Computed values

crystal & symmetry & system & experiment & functional & remark & result \\
\hline
indium monoxide (InO) & I4/mmm & - & - & r²SCAN & - & V/N 18.3 A^3/atom \\
MgCeSn & I4/mmm & +2% biaxial strain in the (100) plane & unstrained MgCeSn (Pnma): ordered moment 1.45 μB (for Ce, 2 K, neutron powder diffraction) & GGA-PBEsol & - & density of states within about 0.2 eV of the Fermi energy 2.920 states/eV per atom; spin polarisation in the vicinity of the Fermi level 77.62 %; highest spin moment of any atom 0.794 Bohr magnetons; strain energy 6.447 meV per atom; average of the two in-plane principal stresses (tension taken as positive) 1.879 GPa \\
WRuSiGe$_3$ & Cm & - & - & GGA-PBEsol & - & density of states within about 0.2 eV of the Fermi energy 0.411 states/eV per atom; polycrystalline shear modulus in the Voigt-Reuss-Hill approximation 105.1 GPa; Hill-averaged Young's modulus 264.9 GPa; Drude ħω_p (rms average over x, y and z) 3.947 eV; direction-averaged ρλ 15.60 10⁻¹⁶ Ω m²; ν$_H$ 0.261 \\
Au$_2$P$_2$Se$_3$S & P1 & - & - & rVV10 & - & density of states within about 0.4 eV of the Fermi energy 0.271 states/eV per atom; highest Gamma-point phonon wavenumber of the calculated cell 446.6 1/cm; energy relative to the composition-weighted average of AuPS$_2$ and AuPSe$_2$ in their Cm forms 11.95 meV per atom \\
Sn$_8$GeSi & I-4 & - & - & r²SCAN+SOC & - & calculated band gap 0.00 eV \\
Ru$_2$CoPtNi$_2$Al$_6$ & I4mm & - & - & SCAN & doubtful: it includes the strain energy of another functional's geometry & energy relative to the composition-weighted average of RuPtNiAl$_3$ and RuCoNiAl$_3$ in their P4mm forms -36.47 meV per atom \\
Ca2ScSe3 & Immm & on the lattice of Ca2LaSe3 & - & MS-PBEl & - & density of states within about 0.2 eV of the Fermi energy 0.526 states/eV per atom \\
LiSbS & P2$_1$/m & - & - & LDA & - & V/N 21.9 A^3/atom \\
La2Ni2GeSi & P-6m2 & - & - & GGA-PBEsol & - & ρ$_{0λ}$ within the basal plane 9.249 10⁻¹⁶ Ω m²; product of resistivity and electron mean free path along the c direction 20.74 10⁻¹⁶ Ω m²; ν$_H$ 0.366; polycrystalline longitudinal sound velocity 4.463 km/s; polycrystalline shear wave velocity 2.054 km/s; θ$_D$^el 253.0 K \\
CsLiTeBr$_5$Cl & P1 & - & - & GGA-PBEsol & - & total (electronic + ionic) dielectric constant 8.8 \\
Au5Sn & R32 & +1.5% uniaxial strain along [0001] & - & GGA-PBEsol & - & density of states within about 0.2 eV of the Fermi energy 0.264 states/eV per atom \\
SrAgGaGe$_2$ & I-4m2 & - & - & GGA-PBEsol & without LO-TO splitting & highest-frequency Γ mode without LO–TO splitting 233 1/cm \\
LiBaScP$_2$ & I-4m2 & - & - & HSE06 & - & V/N 23.5 A^3/atom \\
YCo$_3$B$_2$ & P6/mmm & at the lattice parameters of ScCo$_3$B$_2$ & - & GGA-PBEsol & doubtful & Drude ħω_p (rms average over x, y and z) 4.790 eV; Drude ħω_p (c-axis component) 7.449 eV; direction-averaged ρλ 10.06 10⁻¹⁶ Ω m²; product of resistivity and electron mean free path along the c direction 4.329 10⁻¹⁶ Ω m² \\
LiSc$_2$NbO$_6$ & R3 & - & - & vdW-DF2 & doubtful & electron effective mass m* 2.45 m_0 \\
Ba$_2$CuSe$_3$ & Immm & - & - & r²SCAN & without LO-TO splitting & highest-frequency Γ mode without LO–TO splitting 224 1/cm \\